Calculated properties

| crystal | space group | case | functional | remark | top optical phonon [cm⁻¹] | measured |
|---|---|---|---|---|---|---|
| orthorhombic Co3Ga2B2 | Cmmm | - | PET-OMat-S (machine-learned potential) | without LO-TO splitting | 856 | - |
| trigonal Ta2Mo2CN | P-3m1 | - | PET-MAD-S 1.6 (machine-learned potential) | without LO-TO splitting | 606 | - |
| hexagonal TaGe2 | P6_222 | at 15 GPa | HSE06 | without LO-TO splitting | 286 | - |
| orthorhombic GeO2 | Pna2_1 | - | HISS | without LO-TO splitting | 1029 | GeO2 (rutile-type, P42/mnm): highest zone-centre phonon = 873 cm⁻¹ (300 K, micro-Raman spectroscopy) |